We ran GGA-PBEsol on the C_N defect in cubic gallium aluminum nitride GaAl3N4 [P-43m] (1 in 16) and found that its cell length a is 4.422 Å, its average distance from the dopant site to its 4 nearest neighbors is 1.957 Å and its lattice volume change on a per-atom basis is 1.075 %. When Sc substituting for Zr (next to 3 C and 3 N) in Hf2Zr2CN3 [R3m] (1 in 8) is calculated with GGA-PBEsol, the cell length a is 3.219 Å, the c-axis lattice parameter is 31.50 Å, the average distance from the dopant site to its 6 nearest neighbors is 2.295 Å and the lattice volume change on a per-atom basis is -0.291 %. When the Zn_Ga defect (site 2 of 4) in monoclinic CdGa4As4Se [Cm] (1 in 12) is calculated with GGA-PBE, the cell length a is 7.122 Å, the unit cell dimension b is 4.111 Å, the c-axis lattice parameter is 17.16 Å, the average distance from the dopant site to its 4 nearest neighbors is 2.479 Å and the lattice volume change on a per-atom basis is -0.489 %. We ran GGA-PBEsol on Ge substituting for Si (8-fold site) in LaMg4Si3 [P4/mmm] (1 in 12) and found that its cell length a is 4.415 Å, its c-axis lattice parameter is 8.637 Å, its average distance from the dopant site to its 8 nearest neighbors is 2.727 Å and its lattice volume change on a per-atom basis is 0.208 %. When the Bi_Ge defect (next to 4 Ge) in tetragonal Ge2Si [I-4m2] (1 in 20) is calculated with r²SCAN, the cell length a is 3.979 Å, the c-axis lattice parameter is 16.91 Å, the average distance from the dopant site to its 4 nearest neighbors is 2.705 Å and the lattice volume change on a per-atom basis is 2.540 %. When Ga3P2As [P3m1] is calculated with GGA-PBEsol, the cell length a is 3.896 Å, the c-axis lattice parameter is 9.546 Å, the theoretical density is 4.580 g/cm³, the average nearest-neighbor distance ⟨dNN⟩ is 2.367 Å and the separation of the closest pair of atoms is 2.352 Å. When the Zn_Al defect in γ′-Cu3Al (25% Zn) is calculated with GGA-PBE, the cell length a is 4.242 Å, the unit cell dimension b is 5.211 Å, the c-axis lattice parameter is 4.506 Å, the average distance from the dopant site to its 12 nearest neighbors is 2.607 Å and the lattice volume change on a per-atom basis is -0.169 %. We ran GGA-PBE on MnP-type CrP [Pnma] and found that its cell length a is 5.330 Å, its unit cell dimension b is 3.060 Å, its c-axis lattice parameter is 5.940 Å, its theoretical density is 5.688 g/cm³, its average nearest-neighbor distance ⟨dNN⟩ is 2.304 Å and its separation of the closest pair of atoms is 2.304 Å. When CrP (Pnma) is measured, a = 5.366, b = 3.13, c = 5.94 Å (diffraction, on the paper's own axes) and the density is 5.49 g/cm³ (X-ray). When the Se_As defect in monoclinic Ga2PAs [Cm] (under -0.75% of biaxial strain in the (11-20) plane ({110} on the underlying cubic axes), 11.1% Se) is calculated with GGA-PBEsol, the cell length a is 6.743 Å, the unit cell dimension b is 3.958 Å, the c-axis lattice parameter is 6.745 Å, the average distance from the dopant site to its 4 nearest neighbors is 2.518 Å and the lattice volume change on a per-atom basis is 0.501 %. We ran GGA-PBE on the Nb_W defect in tetragonal molybdenum tungsten oxide MoWO6 [P4/mmm] (1 in 4) and found that its cell length a is 5.420 Å, its c-axis lattice parameter is 3.837 Å, its average distance from the dopant site to its 6 nearest neighbors is 1.968 Å and its lattice volume change on a per-atom basis is 1.248 %. When SrCaTi2O6 [Cmcm] is calculated with GGA-PBEsol, the cell length a is 7.690 Å, the unit cell dimension b is 7.721 Å and the c-axis lattice parameter is 7.718 Å. We ran GGA-PBEsol on the Mn_Cd defect in tetragonal Cd2SSe [P-4m2] (12.5% Mn) and found that its cell length a is 4.185 Å, its c-axis lattice parameter is 5.918 Å, its average distance from the dopant site to its 4 nearest neighbors is 2.459 Å and its lattice volume change on a per-atom basis is -2.125 %.